DFT results

formula, space group, functional, calculated electronic band gap [eV], experimental value
ZnSb2F8, C2/m, HSE06, 5.8, -
HfSnO4, P2/c, DD-r2SCANH with spin-orbit coupling, 6.4, -
CdZnSeS, R3m, HSE06, 1.6, "Cd0.5Zn0.5S0.5Se0.5 (wurtzite, P63mc): band gap 2.43 eV (film, 300 K, optical transmission)"
ordered ZnTe0.25Se0.75, R3m, HSE06 with spin-orbit coupling, 1.2, -
CdIn4P4S, R3m, HSE06, 1.2, -
AgAl16Ti7O40, Fmm2, HSE06, 1.6, -
Be8Sn7SiAs12P4, P1, r2SCANh, 1.5, -
YIn(AsO4)2, I-4m2, DD-RSH-CAM with spin-orbit coupling, 6.1, -